According to PET-OMAD-S (machine-learned potential), As1 Lu1 O8 V1 Y1 (space group I$\bar{4}$m2) has a volume per atom of 13.1 Å3/atom.
At the r2SCAN level, Pb6SnS7 (space group R-3m) shows a volume per atom of 26.4 Å3/atom.
At the LDA level, N6 Ta1 W5 (space group P3m1) shows a volume per atom of 11.6 Å3/atom.
According to PBEsol, Ca1 F6 Mn1 (space group R$\bar{3}$) (uniaxially strained by -1.5% along [0001]) has a volume per atom of 14.9 Å3/atom.
At the HSE06 level, Al1 In2 P1 Sb2 (space group Cm) (P = 4 GPa) shows a volume per atom of 27.8 Å3/atom.
At the r2SCAN level, Cu2InAlS2Se2 (space group P1) shows a volume per atom of 21.3 Å3/atom.
At the LDA level, MgLa2Al (space group Fm-3m) shows a volume per atom of 26.9 Å3/atom.
According to PET-OMat-S (machine-learned potential), Ti2 W1 Zr1 (space group P4/mmm) has a volume per atom of 18.3 Å3/atom.
According to HSE06, barium titanate (BaTiO$_3$) (space group C222$_1$) has a volume per atom of 13.2 Å3/atom. Experimentally, BaTiO3 (R3m) has a volume of 12.84 Å³/atom (diffraction).
According to optB88-vdW, ZrGe (space group Cmcm) has a volume per atom of 19.2 Å3/atom.
At the PBEsol level, Ce1 Co2 Mg1 P2 (space group P$\bar{3}$m1) shows a volume per atom of 14.5 Å3/atom.
According to r2SCAN, S3 Te2 Zn5 (space group C2) (uniaxially strained by -1.5% along [010]) has a volume per atom of 22.7 Å3/atom.
According to HSE06, Al1 Ga1 Nb2 Sb2 (space group P$\bar{4}$m2) has a volume per atom of 19.2 Å3/atom.
According to PBEsol, F6 Na1 Rb2 Rh1 (space group Fm$\bar{3}$m) has a volume per atom of 15.2 Å3/atom. As measured, it has a volume of 15.31 Å³/atom (diffraction).
According to PET-OMAD-S (machine-learned potential), Ag1 Ca10 Cu1 (space group I4/mmm) has a volume per atom of 34.3 Å3/atom.
At the rVV10 level, V2Te (space group P4/nmm) shows a volume per atom of 18.8 Å3/atom.
At the PET-MAD-S 1.6 (machine-learned potential) level, Ba1 Po3 S1 Sr5 Te2 (space group Cm) shows a volume per atom of 37.6 Å3/atom.
At the vdW-DF2 level, NiAs-type BaO (space group P63/mmc) shows a volume per atom of 22.2 Å3/atom.
According to LDA, Cr1 Ir3 Mn3 V1 (space group P$\bar{6}$m2) has a volume per atom of 12.1 Å3/atom.
According to optB88-vdW, Ga2 Pt1 Rh3 (space group P2/m) has a volume per atom of 14.5 Å3/atom.
According to PBEsol, Pt5 Rh1 (space group Cmmm) ((010)-plane biaxial strain: +3%) has a volume per atom of 15.1 Å3/atom.
According to r2SCAN, Al3 Bi1 P2 (space group P$\bar{4}$m2) has a volume per atom of 23.9 Å3/atom.
According to r2SCAN, Ti2VSn (space group P4/mmm) has a volume per atom of 16.9 Å3/atom.
At the r2SCAN level, Ca2NBr (space group R-3m) shows a volume per atom of 20.5 Å3/atom.
According to LDA, Cu2MnSiS3Te (space group Cm) (remark: not the ground state) has a volume per atom of 19.1 Å3/atom.
According to LDA, B1 scandium monosulfide has a volume per atom of 16.6 Å3/atom. In experiments on it, the volume is 17.23 Å³/atom (diffraction).
At the r2SCAN level, Y2AgAuTe (space group P-6m2) (at 1.5 GPa) shows a volume per atom of 26.0 Å3/atom.
According to MACE-MPA-0 (machine-learned potential), Ag2 As1 Ba1 Ca1 P1 (space group C2/m) has a volume per atom of 24.4 Å3/atom.
At the PET-OMat-S (machine-learned potential) level, C1 N1 V2 (space group Amm2) shows a volume per atom of 9.6 Å3/atom.
At the r2SCAN+D3(BJ) level, Cs1 F1 H2 Sr1 (space group P4/mmm) ((001)-plane biaxial strain: +3%) shows a volume per atom of 23.2 Å3/atom.
According to TM, I1 Na1 O6 Ra2 (space group Fm$\bar{3}$m) has a volume per atom of 15.1 Å3/atom.
According to HSE06, Ge2 La1 Mn2 N1 (space group Cmmm) ((001)-plane biaxial strain: -1%) has a volume per atom of 16.7 Å3/atom.